Calculated properties

Calculations on cubic AgCu$_2$Sn (Fm$\bar{3}$m) (biaxial ε$_∥$ = +4.5%, (111) plane) with DFT-PBE yield an average volume per atom of 17.3 Å3/atom. Calculations on Al3P2As (P3m1) with PET-OMAD-S (machine-learned potential) yield a Voigt–Reuss–Hill shear modulus of 39.05 GPa, a Young's modulus E in the Hill approximation of 100.4 GPa, an elastic stiffness constant C$_{11}$ of 135.5 GPa, an elastic stiffness constant C$_{12}$ of 58.17 GPa, an elastic stiffness constant C$_{13}$ of 40.54 GPa and an elastic stiffness constant C$_{33}$ of 154.2 GPa. Calculations on monoclinic TiSi$_2$O$_6$ (C2) (uniaxially strained by +1.6% along [010]) with DFT-PBEsol yield a longest Ti–neighbour distance in the first coordination sphere of 1.806 angstrom. With DFT-PBEsol, we obtain for orthorhombic Zn$_3$SeTe$_2$ (C222) an average electron effective mass of 0.05 m_0. With DFT-HSE06, we obtain for trigonal ZnGePAs (P3m1) a calculated bandgap energy of 0.00 eV. With DFT-PBE, we obtain for trigonal BaMg$_2$P$_2$ (P$\bar{3}$m1) (biaxial ε$_∥$ = -1.2%, (10$\bar{1}$0) plane) a lowest zone-centre optic mode frequency (negative when imaginary) of 103.7 cm-1. Calculations on trigonal InGa$_2$N$_2$As (P3m1) with MACE-MPA-0 (machine-learned potential) yield a compression modulus of 88 GPa. Calculations on monoclinic MgCd$_5$S$_3$Te$_3$ (Pm) with DFT-PBE yield a length of lattice vector a of 7.603 angstrom, a unit cell dimension b of 4.406 angstrom, a c of 10.74 angstrom, a density of 4.919 g cm⁻³, an average distance from each atom to its closest neighbor of 2.619 angstrom and a conventional unit cell angle β of 90.73 degrees. With DFT-PBE, we obtain for cubic Ag$_3$CdNiSe$_4$ (P$\bar{4}$3m) (magnetic ordering: ferromagnetic) a formation energy per atom of -0.06 eV atom⁻¹. Calculations on tetragonal ordered Ba$_{0.5}$Sr$_{0.5}$PbO$_3$ (P4mm) with r²SCAN+rVV10 yield an average volume per atom of 15.4 Å3/atom. Calculations on HfO2 (P42/nmc) (-3.6% biaxial strain in the (001) plane) with DFT-PBEsol yield an average in-plane normal stress (+ tensile, − compressive) of -24.46 GPa. With DFT-PBE, we obtain for tetragonal CrFeGa$_2$ (P4/mmm) (uniaxially strained by +0.8% along [110]) a N(E) within ~0.4 eV of E$_F$ of 0.736 states/eV per atom, a maximum site-projected spin moment of 2.737 μB, an energy difference ΔE with respect to the unstrained lattice of 0.392 meV/atom and a σ (uniaxial, tension positive) of 1.413 GPa. With PBE+D3(BJ), we obtain for 1T-stannic selenide (P$\bar{3}$m1) (remark: without LO-TO splitting) a highest optical phonon frequency at Γ of 241 cm-1. With DFT-PBEsol, we obtain for MnCoNi6 (P4/mmm) (-2% uniaxial strain along [110]) an average transverse strain of 0.536 %. With DFT-PBE, we obtain for rhombohedral FeHfO$_3$ (R$\bar{3}$) an elastic stiffness constant C$_{44}$ of 8.29 GPa, a maximum site-projected spin moment of 3.406 μB and a polycrystalline Poisson's ratio ν (Hill average) of 0.421. Calculations on Ca2F3Cl (R3m) (at 6 GPa) with DFT-PBEsol yield a calculated minimum direct energy gap of 6.208 eV. With PET-OMat-S (machine-learned potential), we obtain for tetragonal barium indium niobate (Ba$_2$InNbO$_6$) (P4/mmm) an elastic stiffness constant C$_{44}$ of 69.79 GPa. Calculations on cubic bismuth sesquioxide (Bi$_2$O$_3$) (Fd$\bar{3}$m) (biaxial ε$_∥$ = +0.5%, (111) plane) with rev-vdW-DF2 yield an average volume per atom of 17.9 Å3/atom. As measured, unstrained Bi2O3 (P-421c) has a volume of 16.91 Å³/atom (diffraction). Calculations on trigonal ordered Si$_{0.5}$Sn$_{0.5}$ (P3m1) with DFT-r2SCAN yield an elastic stiffness constant C$_{33}$ of 146.6 GPa, an elastic stiffness constant C$_{44}$ of 32.83 GPa, a polycrystalline Poisson's ratio ν (Hill average) of 0.229, a calculated Vickers hardness (empirical relation) of 6.342 GPa, a longitudinal wave velocity of the polycrystalline aggregate of 5.157 km/s and a v$_t$ (polycrystal) of 3.059 km/s. Calculations on Cu3Sn (P-6m2) with DFT-PBE (remark: doubtful: it includes the strain energy of another functional's geometry) yield a formation energy per atom of 0.34 eV atom⁻¹. Experimentally, Cu3Sn (ε) has a formation enthalpy of -30 kJ/mol. With HSE06@PBE, we obtain for monoclinic TaNbO$_5$ (C2/m) (pressurized to 6 GPa) a calculated minimum direct energy gap of 3.812 eV. With DFT-r2SCAN, we obtain for monoclinic ordered Ga$_{0.5}$In$_{0.5}$As (C2/m) a N(E) within ~0.2 eV of E$_F$ of 0.553 states/eV per atom and a mean carrier speed at the Fermi energy of 7.211 10⁵ m/s. Calculations on monoclinic ordered Hf$_{0.75}$Zr$_{0.25}$N (C2/m) with DFT-r2SCAN yield a length of lattice vector a of 10.63 angstrom, a unit cell dimension b of 3.201 angstrom, a c of 5.556 angstrom, a density of 12.18 g cm⁻³, an average distance from each atom to its closest neighbor of 2.247 angstrom and a conventional unit cell angle β of 100.1 degrees. With HSE06@PBE, we obtain for a 2D sheet of lead monosulfide (PbS) a calculated minimum direct energy gap of 2.317 eV. Calculations on monoclinic HfSi$_2$O$_6$ (C2) (biaxial ε$_∥$ = +1.6%, (001) plane) with HSE06@PBE yield a calculated minimum direct energy gap of 6.935 eV. With DFT-PBEsol, we obtain for trigonal CuZnO$_2$ (P3m1) (pressurized to 10 GPa) an average volume per atom of 10.8 Å3/atom. Calculations on tetragonal ordered Sc$_{0.5}$Al$_{0.5}$N (P4/mmm) with DFT-PBE yield a formation energy per atom of -1.64 eV atom⁻¹. Calculations on tetragonal silicon(IV) oxide (SiO$_2$) (I$\bar{4}$) (biaxial ε$_∥$ = -1.5%, (110) plane) with DFT-PBE yield a calculated bandgap energy of 5.72 eV. In the lab, unstrained SiO2 (amorphous, fused silica) shows a band gap of 9.0 eV (298 K). With DFT (LDA), we obtain for tetragonal tantalum dioxide fluoride (TaO$_2$F) (P4/mmm) a calculated bandgap energy of 1.47 eV. In experiments on TaO2F (Pm-3m), the optical gap is 4.1 eV (powder, diffuse reflectance). Calculations on monoclinic VHf$_2$S$_2$Se$_4$ (C2/m) with DFT-PBEsol (remark: doubtful: a missing or small moment may come from starting with too little spin, or none) yield a N(E) within ~0.2 eV of E$_F$ of 0.582 states/eV per atom. With PET-OMat-S (machine-learned potential), we obtain for cubic VCo$_3$N (Pm$\bar{3}$m) (biaxial ε$_∥$ = +1.5%, (001) plane) an average volume per atom of 10.8 Å3/atom. With rVV10, we obtain for Al3B4N7 (Cm) (at 8 GPa) (remark: doubtful: the cell isn't fully relaxed) an average electron effective mass of 0.58 m_0.